Simulation summary

compound, space group, system, measured, theory, remark, result
Hf3As2, "C2/m, no. 12", -, -, DFT (LDA), -, computed bandgap energy 0.00 eV
GaScN2, "Pmn2_1, no. 31", "(100) facet, thickness t = 10.0 Å", -, DFT-PBEsol, -, electron affinity (EA) 2.10 eV
Sn2SiGeO8, "Imm2, no. 44", -, -, DFT-PBEsol, -, ε_s 22.4
calcium iodide (CaI2), "Pnnm, no. 58", "(001) facet, thickness t = 13.7 Å", -, PBEsol+D3(BJ), doubtful: it includes the strain energy of another functional's geometry, surface energy γ 0.45 J m-2
TiNiGe, Pnma, -, -, DFT-PBEsol, -, volume per atom 13.5 Å3/atom
Ti2SiGe, C2/m, -, -, DFT (LDA), -, electronic density of states near the Fermi level (within about 0.2 eV) 0.543 states/eV per atom
In4Ba, "I4/mmm, no. 139", "(100) facet, thickness t = 9.9 Å", -, DFT-PBEsol, -, electronic density of states near the Fermi level (within about 0.2 eV) 0.499 states/eV per atom
Al2Ga2InSb5, "Cm, no. 8", -, -, HSE03, -, computed largest energy gap near the Fermi level 0.430 eV; computed ε(lowest unoccupied) − ε(highest occupied) 0.430 eV
PdPtCo2Si2, "P-4m2, no. 115", "Zn incorporated on the Pd sublattice, sublattice concentration 1/4", -, SCAN, -, electronic density of states near the Fermi level (within about 0.4 eV) 0.378 states/eV per atom
LuYCl6, "C2, no. 5", "nanosheet, 3-layer", -, PBE+D3(BJ), -, mean NN distance 2.601 Å; thickness between the outermost atoms 14.91 Å; average layer-to-layer distance 5.976 Å
Mo4S5Se3, P3m1, -, -, PBE0@PBE, -, computed largest energy gap near the Fermi level 1.669 eV; computed ε(lowest unoccupied) − ε(highest occupied) 1.669 eV
TiZrSr2O6, "I4/m, no. 87", -, -, DFT-PBE, -, computed bandgap energy 2.64 eV
Zr2MgO5, "Cmcm, no. 63", "(001) facet, thickness t = 10.4 Å", -, HSE06@PBE, -, electron affinity (EA) 1.30 eV
chalcopyrite copper indium diselenide, "I-42d, no. 122", "(110) facet, thickness t = 6.1 Å", "CuInSe2 (chalcopyrite, I-42d): electron affinity = 4.6 eV (p-type)", DFT (LDA), -, electron affinity (EA) 4.76 eV
MoS2, -, "Cl substituting for S in a sheet, 4.17% Cl", -, DFT-r2SCAN, -, thickness between the outermost atoms 3.193 Å; average distance from the dopant site to its 3 nearest neighbors 2.503 Å; ΔA_atom/A_atom 0.929 %
bismuth oxyselenide (Bi2O2Se), "I4/mmm, no. 139", "(101) facet, thickness t = 11.2 Å", -, DFT-PBE, -, electron affinity (EA) 3.24 eV
CoNiSi4, Pmmn, -, -, DFT-PBEsol, -, enthalpy of formation -0.56 eV/atom
H2NiO2, "P-3m1, no. 164", "nanosheet, 3-layer", -, rev-vdW-DF2, -, ionisation energy 2.60 eV
H2YGaO4, "Pm, no. 6", -, -, MACE-MPA-0 (machine-learned potential), -, enthalpy of formation -2.18 eV/atom
Sn2MgO5, "Cmcm, no. 63", -, -, HSE06@PBE, -, computed bandgap energy 3.55 eV
PdNi, P-6m2, "neutral Pd vacancy, 36-atom cell, Ni-rich", -, SevenNet-l3i5 (machine-learned potential), -, E_f 1.48 eV
SnGeSi2O8, "C2, no. 5", "neutral O monovacancy (site 3 of 4), 24-atom simulation cell, with respect to the elemental phases", -, r2SCAN+rVV10, -, E_f 3.84 eV
B1 manganese monoxide, -, "(110) facet, thickness t = 7.9 Å", -, DFT-PBE, not the ground state, work function 3.38 eV
L12-ordered PdFe3, -, "(111) facet, thickness t = 4.2 Å", -, vdW-DF, -, net magnetic moment μ 2.15 μB per atom
rutile-type zirconium dioxide, -, "neutral N interstitial, calculated in a cell of 24 atoms", undoped ZrO2 (P21/c): band gap = 5.5 eV, HSE06@PBE, doubtful, computed largest energy gap near the Fermi level 3.032 eV
Nb3Ta3C2B4, "P-3m1, no. 164", "P incorporated on the C sublattice, sublattice concentration 1/6", -, DFT-r2SCAN, -, substitution energy 0.68 eV
FeC2N2S2, C2/m, "sheet, 2 layers", -, rev-vdW-DF2, -, net magnetic moment μ 0.57 μB per atom
PdRb2C2, "P-3m1, no. 164", "(11-20) facet, thickness t = 5.3 Å", -, DFT-r2SCAN, -, mean NN distance 2.074 Å; slab thickness between the outermost nuclei 3.467 Å; minimum atomic pair distance r_min 1.265 Å
Pb6SSe5, "C2/m, no. 12", "(010) facet, thickness t = 19.7 Å", -, MACE-MPA-0 (machine-learned potential), -, surface energy γ 0.28 J m-2
fluorite cadmium(II) fluoride, "Fm-3m, no. 225", "(111) facet, thickness t = 9.5 Å", "CdF2 (Fm-3m): ionisation energy = 11.7 eV (photoemission threshold, UPS)", DFT-PBEsol, -, ionisation energy 8.31 eV
HfSiC2, P3m1, -, -, HSE06@PBE, -, computed smallest direct gap 2.026 eV
Ta3B2, "P4/mbm, no. 127", -, -, DFT-r2SCAN, -, electronic density of states near the Fermi level (within about 0.2 eV) 0.264 states/eV per atom